compound, symmetry, system, lab value, theory, remark, result
FePt2Ag, No. 123, -, -, GGA-PBEsol, -, orbital magnetic moment of the most magnetic element 0.056 μB
CdZn3S2Se2, No. 35, -, -, GGA-PBEsol, -, ρ 4.981 g/cc; average nearest-neighbor distance 2.390 angstrom; unit-cell parameter a 7.916 angstrom; lattice constant b 7.962 angstrom; cell parameter along the c axis 5.613 angstrom; avg. NN distance at the Cd site (4 neighbors) 2.549 angstrom
Mg3Be3Se5Te, No. 156, -, -, HSE, -, atomic volume 22.4 Å3/atom
MoSi3C4, No. 42, Amm2 ordering, -, MACE-MPA-0 (machine-learned potential), -, ΔHf 0.14 eV atom⁻¹
Sc5PdZn4, No. 123, -, -, PET-OMAD-S (machine-learned potential), -, elastic modulus C44 59.56 GPa; VRH Poisson's ratio 0.283; polycrystalline longitudinal sound velocity 4.978 km s⁻¹; transverse acoustic velocity vT in polycrystalline form 2.739 km s⁻¹; elastic Debye temperature θD 347.9 K
CsCl-type plutonium monoselenide, -, -, PuSe (Fm-3m): bulk modulus = 98 GPa, BLYP, -, incompressibility 58 GPa
BaSrNb4O12 (SBN50), No. 10, -, -, r²SCAN, -, electron effective mass m* 0.87 m_0
orthorhombic silicon disulfide, -, -3% equibiaxial strain in (010), unstrained SiS2 (Ibam): volume = 24.65 Å³/atom (diffraction), SevenNet-0+D3(BJ) (machine-learned potential), -, atomic volume 22.9 Å3/atom
C7H7NO3Se, No. 2, -, -, r2SCAN+D3(BJ), doubtful, electron effective mass m* 2.90 m_0
TbMnSb2, P4/nmm, +2.4% biaxial strain in the (001) plane, -, HISS, -, calculated bandgap 0.00 eV
MnAlGe (manganese aluminum germanide), No. 59, spin-parallel state, "MnAlGe (Cu2Sb type, P4/nmm): saturation moment per atom = 0.567 μB", r²SCAN, -, magnetic moment per atom 0.80 μ_B/atom
CuAl2PTe2, No. 119, -, -, LDA, -, ΔHf -0.37 eV atom⁻¹